{"compound": "MgZr4Rh5", "space_group": "P4/mmm", "method": "r2SCAN+rVV10", "computed bandgap energy [eV]": 0.00}
{"compound": "Rb2AgRhCl6", "system": "(10-10) thin film, thickness ≈ 12 Å, indices referred to the ordered cell, Na substituted for the outermost Rb", "method": "r2SCAN", "computed bandgap energy [eV]": 1.68}
{"compound": "MgMnIn4Se3S5", "space_group": "Cm", "method": "PBEsol", "computed bandgap energy [eV]": 0.00}
{"compound": "MgPbSnSe3", "space_group": "P3m1", "method": "HISS", "computed bandgap energy [eV]": 0.66}
{"compound": "V4NiPd2", "space_group": "Cmmm", "method": "mBEEF", "computed bandgap energy [eV]": 0.00}
{"compound": "Hf4MnFe3", "space_group": "P4/mmm", "method": "BEEF-vdW", "computed bandgap energy [eV]": 0.00}
{"compound": "Sc4FeGa", "space_group": "C2/c", "system": "(110) face, film thickness 12.5 Å", "method": "r2SCAN", "computed bandgap energy [eV]": 0.00}
{"compound": "TiTa2Si2Ge4", "space_group": "C2", "method": "v2-sregTM", "computed bandgap energy [eV]": 0.00}
{"compound": "NiCu4", "system": "(110) thin film, around 8 Å thick, {210} surface in the parent cubic setting, substitutional Co on the outermost Cu sites", "method": "vdW-DF-cx", "computed bandgap energy [eV]": 0.00}
{"compound": "BaSr2RhO5", "space_group": "Immm", "method": "rVV10+SOC", "computed bandgap energy [eV]": 0.00}
{"compound": "KRh2P2", "space_group": "I4/mmm", "system": "(100) face, film thickness 5.8 Å", "method": "r2SCAN", "computed bandgap energy [eV]": 0.00}
{"compound": "AgCdInS3", "space_group": "Cm", "system": "(010) face, film thickness 4.1 Å", "method": "HSE06", "computed bandgap energy [eV]": 2.64}
{"compound": "NiCuAl", "space_group": "Cmcm", "system": "(010) face, film thickness 5.9 Å", "method": "HSE06", "computed bandgap energy [eV]": 0.00}
{"compound": "Pt2Ni5", "space_group": "I4/mmm", "system": "(101) face, film thickness 7.9 Å", "method": "r2SCAN", "computed bandgap energy [eV]": 0.00}
{"compound": "MgZrSc5Sn", "space_group": "Amm2", "method": "HISS", "computed bandgap energy [eV]": 0.00}
{"compound": "ScGa2F9", "space_group": "P-3m1", "method": "GW (G0W0@HSE06)", "computed bandgap energy [eV]": 10.89}
{"compound": "Ba3CaPt6Cu2", "space_group": "R3m", "method": "PBEsol", "computed bandgap energy [eV]": 0.00}
{"compound": "CrPS4", "space_group": "C2/m", "method": "LDA", "computed bandgap energy [eV]": 0.26, "observed": "optical gap = 1.4 eV (optical absorption edge)"}
{"compound": "RhNi3Si2", "space_group": "Pmc2_1", "system": "(010) face, film thickness 20.7 Å", "method": "HISS", "computed bandgap energy [eV]": 0.00}
{"compound": "spinel MgGa2O4", "method": "LDA", "computed bandgap energy [eV]": 3.31}
{"compound": "TiNb2Mo5", "space_group": "I4/mmm", "method": "LDA", "computed bandgap energy [eV]": 0.00}
{"compound": "Y4SnC2Bi", "space_group": "P-6m2", "system": "(11-20) face, film thickness 9.0 Å", "method": "HSE06", "computed bandgap energy [eV]": 0.00}
{"compound": "CaFePN", "space_group": "P4/nmm", "system": "(100) face, film thickness 7.3 Å", "method": "HSE06", "computed bandgap energy [eV]": 0.00}
{"compound": "SrI2", "space_group": "Pbca", "system": "(010) face, film thickness 22.7 Å", "method": "HISS", "computed bandgap energy [eV]": 4.97}